Calculations on Cu₈ZnCoTa₆O₂₄ (space group No. 146) with r²SCAN yield a volume of 11 Å³ per atom.
In the lab, PbNb2O6 (R3m) shows a volume of 13.62 Å³/atom (diffraction). Calculations on PbNb₂O₆ (space group No. 147) with r²SCAN yield a volume of 15 Å³ per atom.